Computed values

- RbKC2O2 (Cmcm, #63), +3% [010] uniaxial strain: HSE06 V/N 18.3 Å³ per atom
- YCdAsO (P4/nmm, #129), in the YZnAsO lattice: PBEsol elastic stiffness c13 73.67 GPa, elastic stiffness c33 144.9 GPa, elastic stiffness c44 48.01 GPa, Poisson's ratio ν_H in the Hill approximation 0.293, longitudinal wave speed c_L in a polycrystal 5.120 km s⁻¹, v_t (polycrystal) 2.772 km s⁻¹
- Y6Ru4ZnCd (P4/mmm): optPBE-vdW average DOS within approximately ±0.4 eV of the Fermi level 0.642 states/eV per atom
- Al6Pb5 (R-3c, #167): vdW-DF-cx (remark: doubtful: it includes the strain energy of another functional's geometry) heat of formation 0.37 eV per atom
- pyrochlore bismuth pyrostannate, -1% (110) biaxial strain: PBEsol V/N 13.5 Å³ per atom
- C10H6N2O4 (P-1, #2), at 4.5 GPa: DD-RSH-CAM calculated smallest direct gap 3.511 eV
- AgAlS2 (silver aluminium sulfide) (P3m1, #156): PBEsol bulk modulus 88 GPa
- RbInBiH (P3m1, #156): PBEsol elastic stiffness c44 11.82 GPa, Poisson's ratio ν_H in the Hill approximation 0.256, longitudinal wave speed c_L in a polycrystal 2.495 km s⁻¹, v_t (polycrystal) 1.430 km s⁻¹, Debye temperature from elastic constants 151.9 K
- NbS2 (niobium disulphide) (R-3m, #166): r2SCAN+rVV10 average DOS within approximately ±0.2 eV of the Fermi level 0.613 states/eV per atom, mean carrier speed at the Fermi energy 4.390 10⁵ m/s
- Hf3ZrO8 (Amm2, #38): PBEsol frequency of the lowest Γ-point optical mode (negative values denote imaginary frequencies) 82.50 cm-1, ⟨ε_∞⟩ 5.282, direction-averaged n(0) 2.298
- Ca2Ni2Cu (Immm, #71): SevenNet-l3i5 (machine-learned potential) V/N 18.5 Å³ per atom
- Pt5Cu (P-6m2, #187): SevenNet-0 (machine-learned potential) bulk modulus 228 GPa
- Sb2Se2Te (R-3m), at 0.5 GPa: rVV10 V/N 29.7 Å³ per atom; vs lab value: Sb2Se2Te (R3m) at ambient pressure: volume = 28.79 Å³/atom (diffraction)
- Cr3Fe5 (Cmmm, #65), (001)-plane biaxial strain: +2%, cell clamped out of plane: PBEsol (remark: doubtful) total magnetic moment per atom 0.45 μB per atom
- NbCo3Al2 (P4/mmm, #123): LDA heat of formation -0.52 eV per atom
- C4H6N2Te3 (P2_1/c, #14): r2SCAN+D3(BJ) average electron effective mass 2.23 mₑ
- BaMnBi2O8 (C2/m, #12): PBEsol total magnetic moment per atom 0.25 μB per atom
- Ba6Ni5O15 (R32, #155): HSE06 largest single-site spin moment (m_max) 1.729 μ_B
- CdSnO3 (cadmium metastannate) (R-3c, #167), -2% (0001) biaxial strain: DD-r2SCANH calculated band-gap energy 3.36 eV; vs lab value: unstrained CdSnO3 (Pnma): band gap = 3.0 eV (powder)
- Cu3NbS4 (copper niobium sulfide) (I-42m, #121): PET-OMAD-S (machine-learned potential) heat of formation -0.55 eV per atom
- In2TeS (P4/mmm, #123): PBEsol heat of formation -0.30 eV per atom
- Ti3Co2Cu3 (P-62m, #189): MACE-MPA-0 (machine-learned potential) bulk modulus 128 GPa
- C4H9N5 (C2/c, #15), -1% (001) biaxial strain: rVV10 calculated band-gap energy 5.01 eV
- LiSrHfNbO6 (F-43m, #216): SOGGA11 bulk modulus 170 GPa